Simulation summary

At the r2SCAN level, KErH2 in No. 164 shows a formation energy of -0.29 eV/atom. According to CHGNet 0.3.0 (machine-learned potential), wurtzite aluminum arsenide in No. 186 (uniaxial strain ∥ [1-100]: -0.75%) has a lowest optical phonon at the zone centre (negative if imaginary) of 61.85 cm⁻¹. According to r2SCAN, PtAgSnSb in No. 31 (remark: doubtful: it includes the strain energy of another functional's geometry) has a formation energy of -0.12 eV/atom. When Mg3As2 (Pn-3m) is measured, the volume is 22.70 Å³/atom (diffraction). According to PET-OMAD-S (machine-learned potential), beta-magnesium arsenide in No. 164 has a volume of 21.0 Å³/atom.